Calculated properties

LiAlH4 (lithium aluminum hydride) (Pnc2, orthorhombic) / r²SCAN / volume: 8.4 Å^3/atom; vs lab value: LiAlH4 (P21/c): volume = 11.47 Å³/atom (diffraction)
W6Co6Si (tungsten cobalt silicide) (R-3m, rhombohedral) / r²SCAN / density: 15.11 g/cm³ / decomposition energy (negative if stable): 31 meV atom⁻¹ / cohesive energy: 6.28 eV atom⁻¹ / D(EF): 0.59 per eV per atom
Mg4SnB2 (magnesium tin boride) (R-3m, rhombohedral) / r²SCAN / calculated energy gap: 0.00 eV
orthorhombic MnCoSi / r²SCAN / density: 6.55 g/cm³ / decomposition energy (negative if stable): -11 meV atom⁻¹ / cohesive energy: 4.67 eV atom⁻¹ / D(EF): 0.21 per eV per atom
monazite-type PbCrO4 / r2SCAN+rVV10 / total magnetic moment per atom: 0.00 μB per atom
LiAl2Cr3O6(CO3)2 (R-3, rhombohedral) / r²SCAN / formation energy from the elements: -2.27 eV atom⁻¹
Mn3O2(SO4) (R3, rhombohedral) / r2SCAN+U / total magnetic moment per atom: 0.00 μB per atom
DyVO3 (dysprosium vanadium oxide) (Pnma, orthorhombic) / r2SCAN+U / volume: 11.2 Å^3/atom